Computed values

compound  space group  system  functional  remark  result  lab value
Pb<sub>5</sub>S<sub>3</sub>SeTe (100) surface  Imm2, No. 44  8.5 Å film  GAM  -  electron affinity (EA) 3.4 eV  -
Sc4InGeC2  P-6m2  -  SCAN+rVV10  -  density of electronic states g(E) within roughly 0.4 eV on either side of the Fermi level 0.360 states/eV per atom  -
Pd<sub>2</sub>YSi<sub>2</sub>  I4/mmm, No. 139  -  r²SCAN  -  density of electronic states g(E) within roughly 0.4 eV on either side of the Fermi level 0.466 states/eV per atom  -
Pb3Sn2SSe4  I4/mmm  (100) surface, 6.4 Å film  GGA-PBEsol  -  surface energy 0.6 J m-2  -
SnIr<sub>2</sub>SrSb (100) surface  P4/nmm, No. 129  4.4 Å film  MACE-MPA-0 (machine-learned potential)  -  surface energy 0.8 J m-2  -
ScBaB<sub>2</sub>O<sub>6</sub>  R-3, No. 148  neutral point defect Sc<sub>i</sub>, 30-atom cell, from the pure elements  r²SCAN  doubtful: it includes the strain energy of another functional's geometry  formation enthalpy -9.0 eV  -
GaCu<sub>2</sub>La<sub>2</sub> (100) surface  Immm, No. 71  4.3 Å film  r2SCAN+SOC  doubtful: it includes the strain energy of another functional's geometry  surface energy 1.0 J m-2  -
Rh<sub>4</sub>ScLa<sub>2</sub>Ge<sub>3</sub>  C222, No. 21  point defect As<sub>Ge</sub> (5-fold site), 1 in 9  HSE  -  density of electronic states g(E) within roughly 0.4 eV on either side of the Fermi level 0.435 states/eV per atom  -
MgNa<sub>4</sub>SiGeSe<sub>6</sub>  P1, No. 1  -  r²SCAN  -  mean atomic volume 24 Å³/atom  -
chalcopyrite CdSnP2  I-42d  -  vdW-DF3-opt1  -  calculated largest gap near E<sub>F</sub> 0.263 eV; calculated gap between the highest occupied and lowest unoccupied levels 0.263 eV  band gap = 1.17 eV
AlGa<sub>4</sub>Zn<sub>3</sub>Ca<sub>2</sub>  P-4m2, No. 115  neutral point defect Zn<sub>i</sub>, 30-atom cell, from the pure elements  GGA-PBEsol  doubtful  formation enthalpy 1.6 eV  -
VCsCl<sub>6</sub>  C2/m, No. 12  -  MS0  -  calculated band gap 1.4 eV  -